Calculated properties

Compound; Space group; Case; Theory; Theoretical E_gap [eV]; measured
Fe2AsSb; Amm2; -; DFT-r2SCAN; 0.00; -
cubic SrTiO3; -; +3% [111] uniaxial strain, lateral dimensions fixed; GW (G0W0@PBE); 3.03; SrTiO3 (Pm-3m): band gap = 3.26 eV (an indirect gap, at a low temperature, by optical absorption, on a single crystal)
HfTi2Nb2N5; R3m; -1% strain applied along the [11-20] axis; DFT-r2SCAN; 0.00; -
Cu2ZnHfS4; I-4; +1% strain applied along the [110] axis; DFT-PBE; 1.29; -